First-principles data

Within r2SCAN meta-GGA, Cd3In3As2PSe3 in Pmm2 is found to have a density of 5.40 g/cm³, an energy above competing phases of 14 meV/atom and a cohesive energy of 2.82 eV/atom.
4Hb-TaS2(0001) surface in P6_3/mmc, no. 194 was studied in optB86b-vdW, where its surface energy equals 0.25 J/m².
Within r2SCAN meta-GGA, NaSr6Nb16O32 in Pmm2, no. 25 is found to have a shear modulus of 53 GPa and a Young's modulus of 138 GPa.
Within HSE06 hybrid DFT, InClF2 in Cmcm is found to have a computed band gap of 3.34 eV.
Within r2SCAN meta-GGA, ZnSc3InGa4TiO15 in C2/m is found to have a shear modulus of 64 GPa and a Young's modulus of 169 GPa.
Within r2SCAN meta-GGA, Cd2InTaO6 in R3, no. 146 (spin-restricted) is found to have an energy of formation of -2.08 eV per atom.
NiMn3Mo2N6 in R-3m, no. 166 was studied in r2SCAN meta-GGA, where its volume equals 9.5 Å³ per atom.
Within r2SCAN meta-GGA, MgAu2Ga in P63/mmc is found to have a net moment of 0.00 μB per atom.
Within r2SCAN meta-GGA, MgPd6In5 in Cmmm is found to have a density of 9.96 g/cm³, an energy above competing phases of 1 meV/atom, a cohesive energy of 3.80 eV/atom and a states at Fermi level of 0.31 per eV per atom.
Within r2SCAN meta-GGA, CsCa2Nb3O10 in P2_1/c, no. 14 is found to have an energy of formation of -3.06 eV per atom.
FeAl(110) surface in P4/mmm, no. 123 was studied in RPBE, where its adsorption energy of C by RPBE equals 2.04 eV, its adsorption energy of O by RPBE equals -0.64 eV and its adsorption energy of C less that of O by RPBE equals 2.69 eV.
paramontroseite VO2 was studied in r2SCAN meta-GGA, where its largest atomic moment equals 0.85 μB, its magnetisation equals 0.37 T, its size of the spin polarisation at Fermi level equals 100 % and its lead of parallel spins over the best other order equals 14 meV per magnetic atom.
Within r2SCAN meta-GGA, YNi4B in P6/mmm, no. 191 is found to have a bulk modulus of 174 GPa.
Ba2Pd5Ge4 in Cmce, no. 64 was studied in r2SCAN meta-GGA, where its volume equals 21.1 Å³ per atom. As measured, it has a volume of 20.69 Å³/atom (173 K, diffraction).
Within r²SCANh, TlGa19As20 in I-4, no. 82 is found to have an energy of formation of -0.45 eV per atom.
Within r²SCANh, Ni4In2RhRuO12 in R3, no. 146 is found to have a volume of 10.5 Å³ per atom.
Within r2SCAN meta-GGA, Ac2Si2S7 in P-1, no. 2 is found to have a density of 4.57 g/cm³ and a cohesive energy of 5.01 eV/atom.
Zr6C5As2(0001) surface in R-3m, no. 166 was studied in r2SCAN meta-GGA, where its work function equals 5.19 eV.
Within r2SCAN meta-GGA, the (001) surface of SrMnGe in P4/nmm is found to have a work function of 2.00 eV.
SnO(SO4) in P2_12_12_1, no. 19 was studied in HSE06 hybrid DFT, where its computed least direct gap equals 4.17 eV and its density equals 3.96 g/cm³.
Sr2Ca3C3P2 in Pnma, no. 62 was studied in r2SCAN meta-GGA, where its volume equals 20.4 Å³ per atom.
TaW8 in R-3, no. 148 was studied in r2SCAN meta-GGA, where its shear modulus equals 148 GPa and its Young's modulus equals 384 GPa.
Within r2SCAN meta-GGA, Fe6Co4AuGa(001) surface in P4/mmm, no. 123 (slab: large) is found to have an adsorption energy of H by r2SCAN of -0.28 eV, an adsorption energy of N by r2SCAN of -0.81 eV and an adsorption energy of H less that of N by r2SCAN of 0.53 eV.
Within r²SCAN+rVV10, Nb3V5O20 in P4, no. 75 is found to have a shear modulus of 47 GPa and a Young's modulus of 108 GPa.
Sn6As4OS in P1, no. 1 was studied in r2SCAN meta-GGA, where its density equals 6.14 g/cm³, its cohesive energy equals 3.30 eV/atom and its states at Fermi level equals 0.342 per eV per atom.
Na2MgGeO4(110) surface in C222_1, no. 20 was studied in r2SCAN meta-GGA (remark: on (110), nearest to Mg and O), where its barrier to splitting adsorbed H2 in r2SCAN equals 0.68 eV, its barrier to splitting gaseous H2 in r2SCAN equals 0.58 eV, its energy of H2's fragments side by side in r2SCAN equals 0.48 eV and its transition-state energy for splitting H2 in r2SCAN equals 0.58 eV.
The (010) surface of Re2N3 in Cmcm was studied in r2SCAN meta-GGA, where its surface energy equals 0.48 J/m².
Within r2SCAN meta-GGA, Ca2Au2O7 in Imma, no. 74 is found to have a net moment of 0.00 μB per atom.
Ca2Hf3O8(100) surface in P-1, no. 2 was studied in r2SCAN meta-GGA, where its surface energy equals 1.10 J/m².
Zn2SnSe4 in I-4, no. 82 was studied in r²SCAN+rVV10, where its net moment equals 0.00 μB per atom.
Within r2SCAN meta-GGA, TaV3C in Pnma, no. 62 is found to have a volume of 12.1 Å³ per atom.
MgZr in P4/nmm, no. 129 was studied in r2SCAN meta-GGA, where its energy of formation equals -0.02 eV per atom.